lonsdaleite silicon, -3% biaxial strain in the (10-10) plane | PBEsol | volume: 19.2 Å³/atom [measured: unstrained Si (Fd-3m): volume = 20.02 Å³/atom (298 K, diffraction)]
In4Sb3P (space group P-43m) | PBEsol | volume: 32.2 Å³/atom
boron nitride (space group F-43m) | TPSS | volume: 6.0 Å³/atom [measured: volume = 5.91 Å³/atom (diffraction)]
rock-salt KCl (space group Fm-3m) | PBE | volume: 32.4 Å³/atom [measured: volume = 31.08 Å³/atom (298 K, diffraction)]
cesium silver bismuth bromide (space group Fm-3m), at 3 GPa | vdW-DF2 | volume: 35.5 Å³/atom
half-Heusler ScNiSb (space group F-43m) | LDA | volume: 17.7 Å³/atom
antifluorite Na2Se (space group Fm-3m) | rSCAN | volume: 26.1 Å³/atom [measured: volume = 26.31 Å³/atom (diffraction)]
LuCo3B2 (space group P6/mmm) | PET-OMAD-S (machine-learned potential) | volume: 10.2 Å³/atom [measured: volume = 10.77 Å³/atom (diffraction)]